Simulation summary

Calculations on In2Li3 [#166] with RPBE (remark: −0.39 eV and −0.50 eV on other faces) yield an adsorption energy of H by RPBE of -0.20 eV.
Calculations on a (101)-oriented surface of chalcopyrite-type ZnSiP2 with r²SCAN yield a surface energy of 1.05 J/m².
With r²SCAN, we obtain for BaLa2In2O7 [P42/mnm] a binding energy of a hydrogen-like donor of 16.4 meV, an orbital radius of a hydrogen-like donor of 19.4 Å and a static permittivity that screens a point charge of 22.3.
Calculations on Cu2ThGe2 [#139] with GGA-PBEsol yield a formation energy of -0.53 eV per atom.
Calculations on Al2Hf [#227] with r²SCAN yield a spin polarisation of the current, negative for the minority spin of 0.00 %, a lowest plasma frequency of any direction of 2.23 eV, a highest plasma frequency of any direction of 2.23 eV, a resistivity times mean free path of 43.9 10⁻¹⁶ Ω m², a resistivity times mean free path, along the best axis of 43.9 10⁻¹⁶ Ω m² and a resistivity times mean free path, along the worst axis of 43.9 10⁻¹⁶ Ω m².
Calculations on the (01-12) surface of 1T-MoS2 [P-3m1] with r2SCAN+rVV10 (remark: perhaps lowered by a distortion) yield a surface energy of 0.27 J/m².
With HSE06 with spin-orbit coupling, we obtain for BeCu2SiTe4 [#82] a computed band gap of 1.15 eV.
With r²SCAN, we obtain for Cu3BaSi2 [#63] a magnetic moment of 0.00 μB per atom.
Calculations on PdCaF4 [#140] with r²SCAN yield a formation energy of -2.82 eV per atom.
With r²SCAN, we obtain for W16O [#115] (non-spin-polarized) a volume of 15.5 Å³ per atom.
Calculations on Ti3La4O12 [#148] with HSE yield a computed least direct gap of 4.56 eV. Measurements on it find a band gap of 3.95 eV (powder, diffuse reflectance onset).
Calculations on a (001)-oriented surface of GaTi3C [#63] with GGA-PBEsol yield a surface energy of 2.34 J/m².